Calculations on Bi3AsSe6 (R3m, no. 160) (+2% biaxial strain in the (0001) plane, other dimensions held) with SevenNet-0+D3(BJ) (machine-learned potential) (remark: without LO-TO splitting) yield an ω_max(Γ) of 173 cm-1.

Calculations on BaCa2I6 (R-3m, no. 166) with rVV10 (remark: without LO-TO splitting) yield an ω_max(Γ) of 201 cm-1.

Calculations on CuSbSe (Pnma, no. 62) with r2SCAN meta-GGA (remark: without LO-TO splitting) yield an ω_max(Γ) of 215 cm-1.

Calculations on ScZrRuIr (F-43m, no. 216) with MACE-MPA-0 (machine-learned potential) (remark: without LO-TO splitting) yield an ω_max(Γ) of 244 cm-1.

With DFT (PBEsol), we obtain for Rb2SrCdCl6 (Fm-3m, no. 225) (remark: without LO-TO splitting) an ω_max(Γ) of 289 cm-1.

Calculations on α-Ti (P63/mmc) (+3% shear strain between [11-20] and [1-100]) with r2SCAN meta-GGA (remark: doubtful: differences from other cells or methods may come from unequal k-meshes, smearings or other settings; without LO-TO splitting) yield an ω_max(Γ) of 168 cm-1.

Calculations on Mg2AsSbO6 (R-3, no. 148) with DFT (PBEsol) (remark: without LO-TO splitting) yield an ω_max(Γ) of 614 cm-1.

With DFT (PBEsol), we obtain for GaAl2Sb3 (C222, no. 21) (remark: without LO-TO splitting) an ω_max(Γ) of 329 cm-1.

Calculations on ZrGe2O6 (Cm, no. 8) with r2SCAN meta-GGA (remark: without LO-TO splitting) yield an ω_max(Γ) of 863 cm-1.

With PET-OMat-S (machine-learned potential), we obtain for TiNbGaAl (Pmmm) (+2% biaxial strain in the (100) plane, other dimensions held) (remark: without LO-TO splitting) an ω_max(Γ) of 295 cm-1.

Calculations on CsB3S5 (P1, no. 1) with MACE-MPA-0 (machine-learned potential) (remark: without LO-TO splitting) yield an ω_max(Γ) of 861 cm-1.

With SevenNet-0+D3(BJ) (machine-learned potential), we obtain for Rb2AuBr (R-3m, no. 166) (remark: doubtful: it relaxed to a cell whose proportions differ from the given one's by over 8%; without LO-TO splitting) an ω_max(Γ) of 95 cm-1.

Calculations on Ag2CdSiSe4 (I-42m, no. 121) with PET-OMAD-S (machine-learned potential) (remark: without LO-TO splitting) yield an ω_max(Γ) of 397 cm-1.

With DFT (PBEsol), we obtain for α-anhydrous magnesium sulfate (at 5 GPa) (remark: without LO-TO splitting) an ω_max(Γ) of 1272 cm-1. In the lab, MgSO4 (Pnma) at ambient pressure shows a highest zone-centre phonon of 1256 cm⁻¹ (powder, Raman spectroscopy).

Calculations on silicon monotelluride (Cmc2_1, no. 36) (-3% biaxial strain in the (010) plane, other dimensions held) with r2SCAN+D3(BJ) (remark: without LO-TO splitting) yield an ω_max(Γ) of 538 cm-1.

Calculations on KAgSbCl6 (C2, no. 5) with PET-MAD-S 1.6 (machine-learned potential) (remark: without LO-TO splitting) yield an ω_max(Γ) of 251 cm-1.

Calculations on Ba2ZnO3 (Immm, no. 71) with r2SCAN meta-GGA (remark: without LO-TO splitting) yield an ω_max(Γ) of 424 cm-1.

With r2SCAN meta-GGA, we obtain for EuC2 (I4/mmm) (remark: without LO-TO splitting) an ω_max(Γ) of 1802 cm-1. Measurements on EuC2 (C2/c) find a highest zone-centre phonon of 1837 cm⁻¹ (powder, Raman).

With HSE06 hybrid DFT, we obtain for RbCrSe2 (I-4m2, no. 119) (remark: without LO-TO splitting) an ω_max(Γ) of 250 cm-1.

With r2SCAN+rVV10, we obtain for GeNb3C3Sn (Pmm2, no. 25) (remark: without LO-TO splitting) an ω_max(Γ) of 667 cm-1.

Calculations on La4Pt2Zn3Ag3 (Fmm2, no. 42) with PET-OMAD-S (machine-learned potential) (remark: doubtful: it relaxed to a cell whose proportions differ from the given one's by over 8%; without LO-TO splitting) yield an ω_max(Γ) of 180 cm-1.

Calculations on K2CaCdBi2 (P-4m2, no. 115) with DFT (PBEsol) (remark: without LO-TO splitting) yield an ω_max(Γ) of 191 cm-1.

With PET-MAD-S 1.6 (machine-learned potential), we obtain for Y6WO12 (R-3, no. 148) (+1.2% uniaxial strain along [0001]) (remark: without LO-TO splitting) an ω_max(Γ) of 779 cm-1.

Calculations on BaSrCa2P2O (I4mm, no. 107) (-1% uniaxial strain along [001]) with DFT (PBEsol) (remark: without LO-TO splitting) yield an ω_max(Γ) of 381 cm-1.